Crystal, Space group, System, Theory, Remark, Result, lab value
hexagonal GaN, "P63/mmc, no. 194", -, LDA, without LO-TO splitting, ω_max(Γ) 760 cm^-1, GaN (F-43m): highest zone-centre phonon = 552 cm⁻¹
orthorhombic MgZnO2, "Cmmm, no. 65", +0.8% (001) biaxial strain, rigid-ion Morse (force field), without LO-TO splitting, ω_max(Γ) 701 cm^-1, -
greenockite (CdS), -, uniaxial [0001] strain of +2.4%, PBEsol, -, cell length a 4.094 Å; c-axis lattice parameter 6.872 Å; calculated density 4.811 g/cm³; mean distance to the closest neighbouring atom 2.527 Å; shortest S nearest-neighbour distance 2.527 Å; d_max from S to its first coordination shell 2.541 Å, "unstrained CdS (hexagonal, P63mc): density = 4.82 g/cm³ (298 K); unstrained CdS (wurtzite, P63mc): a = 4.135, c = 6.712 Å (298 K, X-ray diffraction)"
tetragonal LaYAl2O6, "P4/mmm, no. 123", pressurized to 5 GPa, PBEsol, -, cell length a 3.697 Å; c-axis lattice parameter 7.390 Å; calculated density 6.209 g/cm³; mean distance to the closest neighbouring atom 1.991 Å; shortest La nearest-neighbour distance 2.615 Å; d_max from La to its first coordination shell 2.650 Å, -
orthorhombic AlB3P4, "Imm2, no. 44", -, revPBE+D3(BJ), -, volume per atom 15.6 Å³ per atom, -
TaNbN2, Imm2, -3% biaxial strain in the (100) plane, PBEsol, -, volume per atom 10.2 Å³ per atom, -
MnNi3F8, P2/m, -, PBEsol, -, magnetic moment per atom 0.25 μ_B/atom, -
hexagonal ScN, "P63/mmc, no. 194", starting model isostructural with NiAs, PBE, -, compression modulus 185 GPa, "ScN (Fm-3m): bulk modulus = 221 GPa (powder, synchrotron XRD in a diamond anvil cell to 53.9 GPa)"
tetragonal Li2SrSnS4, "I-42m, no. 121", pressurized to 2 GPa, optB88-vdW, -, conduction-band effective mass 0.73 mₑ, -
ZnSc2Se4, I-42m, on the lattice of ZnIn2Se4, PBE, -, harmonic mean of the directional hole effective masses 1.600 mₑ, -
cubic Sr2TiPbO6, "Fm-3m, no. 225", -, MACE-MPA-0+D3(BJ) (machine-learned potential), -, "longitudinal wave velocity of the polycrystalline aggregate 6.114 km/s; speed of sound (shear waves, polycrystal) 3.361 km/s; Debye temperature derived from elastic moduli 467.1 K", -
MoSSe, -, sheet, Stillinger-Weber (force field), without LO-TO splitting, ω_max(Γ) 490 cm^-1, -
MoSe2, -, "sheet, +2.4% uniaxial strain in its plane, at right angles to a shortest lattice vector, other dimensions held", LDA, -, harmonic mean of the directional hole effective masses 0.612 mₑ; elastic strain energy 6.370 meV atom⁻¹; 2D uniaxial stress σ (positive in tension) 2.707 N/m, -
monoclinic Hf2ZrS6, "C2/m, no. 12", -0.5% (001) biaxial strain, HSE06@PBE, -, computed band-gap energy 1.63 eV, -
In2AlAs3, Pm, -2.4% uniaxial strain along [100], r2SCAN, -, conduction-band effective mass 0.06 mₑ, -
orthorhombic Zr2Mo2InTe8, "Imm2, no. 44", +1% (001) biaxial strain, MACE-MPA-0 (machine-learned potential), -, elastic strain energy 1.223 meV atom⁻¹; average in-plane stress (σxx + σyy)/2 (tensile > 0) 0.663 GPa, -
orthorhombic Sr2PdAu3Ge4, "I212121, no. 24", -, r2SCAN, -, volume per atom 21.0 Å³ per atom, -
trigonal PdCuIn, "P3m1, no. 156", -, PBE, -, DOS within ~0.2 eV of EF 0.370 states/eV per atom; average band velocity magnitude at EF 8.171 10⁵ m/s, -
orthorhombic GaAl3As3Sb, "Ima2, no. 46", -, PET-OMat-S (machine-learned potential), -, compression modulus 59 GPa, -
tetragonal SnAs2S2Te2, "I-4m2, no. 119", -, PET-MAD-S 1.6 (machine-learned potential), -, lowest optical phonon frequency at Γ (imaginary shown as negative) -239.7 cm^-1, -
orthorhombic HgCdSSe, "Pmm2, no. 25", using the HgZnSSe cell parameters, PBEsol, without LO-TO splitting, ω_max(Γ) 307 cm^-1, -
orthorhombic RbKV2F8, "Pmmn, no. 59", -, PBE+U, -, cell length a 7.806 Å; b 7.809 Å; c-axis lattice parameter 6.216 Å, -
hexagonal Ti3Co3GeSi2, "P-62m, no. 189", -, SevenNet-0 (machine-learned potential), -, modulus of rigidity (Hill average) 53.85 GPa; polycrystalline Young's modulus (Hill) 146.8 GPa; c11 233.0 GPa; c12 139.6 GPa; c13 153.8 GPa; c33 256.4 GPa, -
VNiSi, F-43m, -, PW91, -, DOS within ~0.2 eV of EF 1.275 states/eV per atom; average band velocity magnitude at EF 1.369 10⁵ m/s; electron spin polarization in an energy window around EF 86.90 %; largest single-site spin moment (m_max) 0.893 μ_B, -
tetragonal Sn2GeSi, "P-4m2, no. 115", "-1.5% biaxial strain in (001), no Poisson relaxation", PBE+D3, -, lowest optical phonon frequency at Γ (imaginary shown as negative) 52.67 cm^-1, -
rhombohedral CdCoS2, "R3m, no. 160", -, LDA, -, DOS within ~0.2 eV of EF 0.696 states/eV per atom; average band velocity magnitude at EF 3.120 10⁵ m/s; electron spin polarization in an energy window around EF -1.67 %; largest single-site spin moment (m_max) 1.217 μ_B, -
hexagonal CrP, "P63/mmc, no. 194", -, LDA, -, volume per atom 11.7 Å³ per atom, CrP (Pnma): volume = 12.47 Å³/atom (diffraction)
calcite-type NaNO3, -, pressurized to 6 GPa, PBEsol, -, computed band-gap energy 3.11 eV, -
orthorhombic CsBaMnO3, "Cmce, no. 64", -, PBE+U, -, largest single-site spin moment (m_max) 3.830 μ_B, -
rhombohedral Bi2FeAlO6, "R-3, no. 148", +2% (0001) biaxial strain, LDA+U, -, magnetic moment per atom 0.50 μ_B/atom, -
trigonal GeSi4C4Sn, "P3m1, no. 156", -, rev-vdW-DF2, doubtful, DOS within ~0.2 eV of EF 0.191 states/eV per atom, -
trigonal PtSiCSn, "P3m1, no. 156", pressurized to 9 GPa, PET-OMat-S (machine-learned potential), -, volume per atom 15.6 Å³ per atom, -